Calculated properties

At the vdW-DF2 level, In₄AsSb₃ in Pmm2, #25 (+2% (001) biaxial strain) shows an average volume per atom of 38.8 Å3/atom.
At the MACE-MPA-0 (machine-learned potential) level, Pd7Ga in Fm-3m shows an average volume per atom of 15.4 Å3/atom.
At the DFT-LDA level, MoNiAl₂ in Fm3̄m, #225 (+3% (001) biaxial strain) shows an average volume per atom of 13.2 Å3/atom.
Experimentally, LiO (P63/mmc) at ambient pressure has a volume of 8.37 Å³/atom (diffraction). According to WC, LiO in P-6m2 (at 4 GPa) has an average volume per atom of 7.9 Å3/atom.
In experiments on ZrSiO4 (I41/amd), the volume is 10.93 Å³/atom (diffraction). At the r²SCAN level, zirconium silicate in I4̄m2, #119 shows an average volume per atom of 11.4 Å3/atom.
According to r²SCAN, GaAlS₂Se in Cm, #8 (+1% (100) biaxial strain) has an average volume per atom of 23.5 Å3/atom.
As measured, unstrained Ge (Fd-3m) has a volume of 22.63 Å³/atom (diffraction). According to GFN1-xTB (tight binding), hexagonal-diamond Ge in P63/mmc (+2% uniaxial strain along [1-100]) has an average volume per atom of 24.6 Å3/atom.
According to DFT-LDA, GaAlNAs in P3m1, #156 has an average volume per atom of 16.1 Å3/atom.
At the HSE level, Ti₂CuGe in P4/mmm, #123 (+0.5% (001) biaxial strain) shows an average volume per atom of 14.8 Å3/atom.
At the r²SCAN level, Al₄NP₂As in Pm, #6 shows an average volume per atom of 18.0 Å3/atom.
At the GGA-PBEsol level, SrMg₂In₂ in I4/mmm, #139 shows an average volume per atom of 27.7 Å3/atom.
According to GGA-PBEsol, GeSi7 in Amm2 has an average volume per atom of 20.4 Å3/atom.
According to r²SCAN, SrTiN₂ in P4/nmm, #129 has an average volume per atom of 14.6 Å3/atom.
Measurements on LiNb3O8 (P21/c) at ambient pressure find a volume of 11.40 Å³/atom (diffraction). At the r²SCAN level, LiNb3O8 in Cm (at 8 GPa) shows an average volume per atom of 12.6 Å3/atom.
According to r²SCAN, Cs₂K₂OBr₂ in I4/mmm, #139 has an average volume per atom of 35.9 Å3/atom.
According to rVV10, Cu2VS4 in P-42m (+1.6% biaxial strain in the (001) plane) has an average volume per atom of 21.4 Å3/atom.
At the HSE level, Cd₆S₅Se in Pmm2, #25 shows an average volume per atom of 26.1 Å3/atom.
At the GGA-PBEsol level, Ba₂GaSn in Amm2, #38 shows an average volume per atom of 36.2 Å3/atom.
According to HISS, Ba₃In₂As₃P in C2, #5 (under 2 GPa pressure) has an average volume per atom of 30.3 Å3/atom.
At the PET-OMAD-S (machine-learned potential) level, SrAuZnGa₂ in I4̄m2, #119 shows an average volume per atom of 20.3 Å3/atom.
According to DFT-LDA, ScGaAlN₃ in Imm2, #44 (under 2.5 GPa pressure) has an average volume per atom of 9.4 Å3/atom.
According to GGA-PBEsol, CuZn₂GaTe₄ in I4̄2m, #121 (-1.6% (100) biaxial strain) has an average volume per atom of 26.9 Å3/atom.
According to MACE-MPA-0 (machine-learned potential), Mo₂CuRh in I4/mmm, #139 has an average volume per atom of 14.4 Å3/atom.
According to HISS, A15 vanadium-gallium has an average volume per atom of 13.1 Å3/atom.